First-principles data

Q: What does GGA-PBEsol give for Ni$_{3}$Fe$_{8}$Co (P2/m, No. 10)?
A: The ΔH$_{f}$ is 0.04 eV atom⁻¹.

In the lab, Ga0.2In0.8N (alloy, P63mc) shows a band gap of 0.98 eV (film, 10 K, photoluminescence).
Task: estimate the r²SCAN result for In4GaN5 (I-4).
Answer: calculated smallest direct gap 0.191 eV

Task: estimate the GW (G0W0@PBE) result for hafnium zirconate (P$\bar{4}$m2, No. 115) (+1.2% biaxial strain in the (001) plane).
Answer: calculated smallest direct gap 5.706 eV

Q: What does GGA-PBEsol give for AlInCu$_{2}$O$_{4}$ (P2/m, No. 10) (remark: doubtful)?
A: The static k value is 9.5.